BEEF-vdW predicts that monoclinic potassium tungstate [C2/m] has a calculated band gap of 4.7 eV. r2SCAN0 gives Ba2CoWO6 [Fm-3m] a calculated band gap of 4.3 eV. In the lab, it shows an optical gap of 2.6 eV (single crystal, surface photovoltage at room temperature). revPBE gives cubic Tm<sub>2</sub>CdS<sub>4</sub> [Fd-3m] (remark: 4f levels left out) a calculated band gap of 1.3 eV. When Tm2CdS4 (Fd-3m) is measured, the band gap is 2.4 eV (spinel). r2SCANh gives cotunnite-type SnCl2 [Pnma] (on the r2SCAN+rVV10 structure) a calculated band gap of 4.0 eV. Experiment gives SnCl2 (Pnma) a band gap of 3.9 eV (300 K, diffuse reflectance). HSEsol predicts that orthorhombic palladium iodate [Pbca] has a calculated band gap of 2.9 eV. r2SCANh gives orthorhombic SrSn<sub>2</sub>Se<sub>4</sub> [Fdd2] (remark: it relaxed far from the starting structure) a calculated band gap of 2.1 eV. DD-r2SCANH with spin-orbit coupling predicts that orthorhombic KV<sub>2</sub>O<sub>4</sub>(IO<sub>3</sub>)<sub>3</sub> [Ima2] (using the r²SCAN-relaxed structure) has a calculated band gap of 3.4 eV. PBE0 gives BiMg2VO6 [Pnma] a calculated band gap of 5.4 eV.